Simulation summary

Crystal & Space group & Case & Functional & Remark & Result & experiment \\
\hline
ordered Ta0.8Nb0.2C & R-3m & - & WC & - & density of electronic states g(E) within roughly 0.4 eV on either side of the Fermi level 0.337 states/eV per atom & - \\
(100) lithium cobalt phosphate surface & I-4 & d_slab = 4.8 Å & WC & - & maximum local spin moment 2.551 μ_B & - \\
3R-molybdenum ditelluride & - & ultrathin sheet, 2-layer & PBE0@PBE & - & calculated minimum direct band gap 2.100 eV & MoTe2 (P63/mmc): smallest direct gap 1.06 eV (roughly, as the A exciton's energy, at an unstated temperature, by spectroscopic ellipsometry, on exfoliated multilayer flakes) \\
Mo2Pt2SSe4Te3 & Pm & - & DFT (r2SCAN) & doubtful: it includes the strain energy of another functional's geometry & E_mix (ref. Mo4SSe4Te3 and Pt4SSe4Te3, both Pm) 76.22 meV atom⁻¹ & - \\